Crystal; Space group; System; Method; Remark; Top optical phonon [cm⁻¹]; experimental value
tetragonal Al4P2AsSb; P-42m; -; SevenNet-0 (machine-learned potential); without LO-TO splitting; 374; -
defect chalcopyrite HgGa2Se4; I-4; -; DFT (PBEsol); without LO-TO splitting; 254; -
rhombohedral HfTaO4; R-3m; -; MACE-MPA-0 (machine-learned potential); without LO-TO splitting; 529; -
trigonal SnGeSi4; P3m1; +1.5% [1-100] uniaxial strain, lateral dimensions fixed; MACE-MPA-0 (machine-learned potential); without LO-TO splitting; 390; -
monoclinic InLi7O4; C2/m; -; MACE-MPA-0 (machine-learned potential); without LO-TO splitting; 808; -
rhombohedral HgZnAsBr; R3m; -; MACE-MPA-0 (machine-learned potential); without LO-TO splitting; 218; -
trigonal Al2AsP; P3m1; -; DFT (PBE); without LO-TO splitting; 404; -
wurtzite CdSe; P63mc; ε_[0001] = +3%, uniaxial; DFT (PBEsol); without LO-TO splitting; 177; -
ZrTiS4; P-3m1; -; DFT-LDA; without LO-TO splitting; 370; -
cubic Ag2MnSn; Fm-3m; -; DFT (PBE); without LO-TO splitting; 133; -
SC16 GaAs; -; under an applied pressure of 4 GPa; DFT (PBEsol); "doubtful; without LO-TO splitting"; 271; GaAs (F-43m) at ambient pressure: highest zone-centre phonon 268.2 cm⁻¹ (far-infrared ellipsometry)
trigonal HfSiC2; P3m1; +0.75% shear deformation between [1-100] and [0001]; DFT (PBE); without LO-TO splitting; 803; -